ordered CuZnAs0.25P0.75 (space group No. 215), +1.5% isotropic strain within the (001) plane by DFT-PBE → volume 16.0 Å^3/atom
AgKO (space group No. 139) by PBE+D4 → volume 22.4 Å^3/atom [experiment: volume = 22.40 Å³/atom (diffraction)]
Ta3CN2 (space group No. 38) by DFT-PBEsol → volume 10.9 Å^3/atom
TiGeSi2O8 (space group No. 71), -2% isotropic strain within the (100) plane by DFT-PBEsol → volume 8.7 Å^3/atom
NiAl (space group No. 166), +3% isotropic strain within the (0001) plane by DFT (r2SCAN) → volume 12.7 Å^3/atom [experiment: unstrained NiAl (Pm-3m): volume = 11.96 Å³/atom (diffraction)]
GaLaSrO4 (space group No. 107), +1.5% isotropic strain within the (110) plane by DFT-PBEsol → volume 13.4 Å^3/atom
CuAu-ordered In0.5Ga0.5Sb (space group No. 115), -2% isotropic strain within the (001) plane by DFT (LDA) → volume 30.1 Å^3/atom
ordered Cd0.25Zn0.75S0.5Te0.5 (space group No. 35), uniaxial strain ∥ [001]: +1% by DFT-PBEsol → volume 24.8 Å^3/atom